| Formula | Space group | System | Functional | Remark | Result | measured |
|---|---|---|---|---|---|---|
| Al3Ta2C4 | P6_3/mmc, hexagonal | - | r2SCAN+SOC | doubtful: it includes the strain energy of another functional's geometry | E_form -0.40 eV atom⁻¹ | - |
| Mn2ZrWO8 | Amm2 | - | LDA+U | - | maximum site-projected spin moment 3.822 μB | - |
| CuAu7 | C2/m, monoclinic | biaxially strained by +1% in the (100) plane | PBEsol | - | calculated E_gap 0.00 eV | - |
| NbBiS2Se2 | - | 2D slab, under an in-plane biaxial strain of +3% | HSE06@PBE | - | calculated E_gap 1.31 eV | - |
| SnMgP2 | P3m1, trigonal | - | PBE | - | bulk modulus B0 52 GPa | - |
| ZnPbTe2 | P3m1, trigonal | - | PBEsol | - | density of states within about 0.4 eV of the Fermi energy 0.206 states/eV per atom | - |
| La2Zr2O7 | Fd-3m | -2.4% uniaxial strain along [001], other dimensions held | PBEsol | - | calculated lowest direct band-gap energy E_dir 3.720 eV | - |
| BC8 Si | - | under 3 GPa | EDIP (force field) | - | frequency of the lowest Γ-point optical mode (negative values denote imaginary frequencies) 87.91 cm-1 | - |
| half-Heusler TiCoSb | F-43m | - | r2SCAN+rVV10 | - | average volume per atom 16.6 Å^3/atom | - |
| TiIr3O8 | Cmmm | -1% uniaxial strain along [001] | PBE | - | average volume per atom 10.8 Å^3/atom | - |
| AgSn | P63/mmc | - | WC | - | density of states within about 0.2 eV of the Fermi energy 0.366 states/eV per atom | - |
| ZrTi3NbN5 | I4mm | +1.5% biaxial strain in the (001) plane | PBE | - | calculated E_gap 0.00 eV | - |
| Zr2SnMg3O9 | Cmmm, orthorhombic | under 12 GPa | r2SCAN | - | a 5.788 Å; b lattice parameter 16.72 Å; unit-cell parameter c 3.828 Å; mass per unit volume 4.643 g/cm3; mean distance to the closest neighbouring atom 2.002 Å; mean first-shell distance at the Mg site 2.270 Å | - |
| δ-MoN | P6_3mc, hexagonal | biaxially strained by -1% in the (0001) plane | PET-MAD-S 1.6 (machine-learned potential) | - | ΔE vs. the undeformed cell 2.734 meV per atom; mean in-plane stress σ∥ (positive = tensile) -4.428 GPa | - |
| HfWO5 | Pm | +1.2% uniaxial strain along [001] | PET-OMAD-S (machine-learned potential) | - | ΔE vs. the undeformed cell 0.430 meV per atom; uniaxial normal stress (compression negative) 0.868 GPa | - |
| PbHfSr2O6 | P4/mmm, tetragonal | - | PBE | - | E_form -2.48 eV atom⁻¹ | - |
| Sn4S5Se3 | R3m, rhombohedral | - | LDA | - | calculated lowest direct band-gap energy E_dir 0.414 eV | SnS1.25Se0.75 (alloy, P-3m1): optical gap 1.71 eV (300 K, piezoreflectance) |
| PtPb3S8 | R-3m, rhombohedral | - | PET-MAD-S 1.6 (machine-learned potential) | - | average volume per atom 25.2 Å^3/atom | - |
| Y4AsO4Cl | P2/m, monoclinic | under uniaxial strain of -1% in the [010] direction | MACE-MPA-0+D3(BJ) (machine-learned potential) | - | ΔE vs. the undeformed cell 0.617 meV per atom; uniaxial normal stress (compression negative) -1.166 GPa | - |
| Ga8P3As3Sb2 | Pm, monoclinic | +3.6% shear deformation between [001] and [010] | PBE0@PBE | doubtful: a single step from semilocal orbitals may not be sound here | calculated lowest direct band-gap energy E_dir 1.406 eV | - |
| TiSi2O6 | C222 | - | r2SCAN | - | average volume per atom 15.6 Å^3/atom | - |
| PbSi2N4 | P21/m | - | PBEsol | doubtful | direction-averaged hole mass mh (harmonic mean) 1.551 m0 | - |
| TiHfSi2 | Cmmm, orthorhombic | - | PBE | - | E_form -0.46 eV atom⁻¹ | - |
| Al3Ga2P5 | R3m, rhombohedral | - | BLYP | - | direction-averaged hole mass mh (harmonic mean) 0.266 m0 | - |